Experiment gives TiO2 (phase not stated) an electron affinity of 4.1 eV (from conduction band minimum versus vacuum). DFT (PBEsol) predicts that the (100) surface of baddeleyite-type TiO2 [P21/c] (4.7 Å film) has an EA of 5.2 eV. Measurements on TaCo3 (Pm-3m) find a volume of 12.36 Å³/atom (diffraction). PET-OMat-S (machine-learned potential) predicts that L12 TaCo3 [Pm-3m, cubic] has an atomic volume of 12 Å³ per atom. rev-vdW-DF2 predicts that MgPt2Al (001) [P2_1, monoclinic] (14.9 Å film) has a theoretical VBM–CBM gap of 0.0 eV. revPBE predicts that Pd2Ni5 (100) [C2/m, monoclinic] (4.2 Å film) (remark: doubtful: it includes the strain energy of another functional's geometry) has a surface energy γ of 1.8 J m-2. PET-MAD-S 1.6 (machine-learned potential) gives PdPtTe2 (11-20) [R3m, rhombohedral] (4.0 Å film) a surface energy γ of 0.6 J m-2. DFT-LDA predicts that the (100) surface of Co2GeSi [P21] (8.9 Å film) has a work function Φ of 4.8 eV. DFT (r2SCAN) gives hafnium(IV) telluride (001) [Fd-3m, cubic] (14.1 Å film) an EA of 5.1 eV. rigid-ion Morse (force field) predicts that rutile tin(IV) oxide (100) [P4_2/mnm, tetragonal] (11.9 Å film) has a surface energy γ of 2.2 J m-2. Stillinger-Weber (force field) predicts that zinc-blende ZnS (110) (5.7 Å film) has a surface energy γ of 1.2 J m-2. DFT (PBE) gives niobium on the tin site (site 2 of 2) in HgZn2Sn3P6 [P-4m2, tetragonal] (1 in 6) (remark: doubtful: the moment doesn't fit the electron count, so bands are partly filled on this k-mesh) a net spin magnetisation per cell of 0.779 μ_B and a largest on-site spin moment of 0.446 μ_B. DFT (r2SCAN) gives TaNbAsP [Imm2] an atomic volume of 17 Å³ per atom. DFT (PBEsol) predicts that La5Pb3 [P6_3/mcm, hexagonal] has a density of states within about 0.4 eV of the Fermi energy of 1.073 states/eV per atom. PET-OMAD-S (machine-learned potential) predicts that ordered HgS0.5Se0.5 [P3m1, trigonal] has an enthalpy of formation of -0.2 eV atom⁻¹. Measurements on NiSi2 (Fm-3m) find a work function of 5.03 eV. DFT (PBE) predicts that fluorite-type nickel disilicide (111) (9.4 Å film) has a work function Φ of 4.5 eV. DFT (PBE) gives neutral antisite potassium on the sodium sublattice in ordered K0.5Na0.5I [R-3m, rhombohedral] (28-atom cell, from the pure elements) (remark: doubtful: it includes the strain energy of another functional's geometry) a formation energy of -0.2 eV. DFT-LDA predicts that orthorhombic dicadmium stannate (010) (5.0 Å film) has an E_vac − E_VBM of 6.0 eV.